Simulation summary

## Y2Ga3AlN6 (Cm)
hybrid DFT (HSE06) results
calculated Eg^dir: 2.897 eV

## YIn3O6 (R3, No. 146)
HSE06@PBE results
calculated energy band gap: 3.52 eV

## Ti4IrCu3 (P4/mmm, No. 123)
WC results
mean density of states in a window of roughly ±0.2 eV centred on EF: 1.176 states/eV per atom

## BaSrHfSnO6 (Pmmm)
DFT-PBEsol results
lowest ω_opt(Γ) (< 0 if imaginary): -81.48 1/cm

## ordered InP0.375As0.625 (Pm, No. 6), Pm order with 42% unlike pairs
DFT-PBEsol results
ΔHf: -0.19 eV per atom

## GaN, +1.5% uniaxial strain along [11-20]
DFT-PBEsol results
volume per atom: 11.5 A^3/atom
experiment: unstrained GaN (P63mc): volume 11.52 Å³/atom (diffraction)

## CdHgSeTe (P3m1, No. 156)
revPBE+D3(BJ) results
calculated energy band gap: 0.00 eV

## WMoS2Se2 (P-6m2, No. 187), +1.5% uniaxial strain along [1-100]
GFN1-xTB (tight binding) results
directionally averaged hole effective mass (harmonic mean): 1.024 m_e
E(ε) − E(0): 1.952 meV per atom
applied uniaxial stress (σ > 0 for tension): 2.256 GPa

## HfSnSSe3 (P3m1, No. 156)
PET-OMAD-S+D3(BJ) (machine-learned potential) results
remark: without LO-TO splitting
ω_max(Γ): 291 1/cm

## LaCuOS (P4/nmm, No. 129), -3% uniaxial strain along [110]
WC results
E(ε) − E(0): 6.233 meV per atom
applied uniaxial stress (σ > 0 for tension): -4.085 GPa

## Li2CuTeS3I (Cm), +1% biaxial strain in the (010) plane
DFT-PBE results
remark: doubtful
average in-plane stress (tensile positive): 0.396 GPa

## Sn2O3 (P21/c, No. 14), on the lattice of Pb2O3
LAK results
electron effective mass m*: 0.98 m_e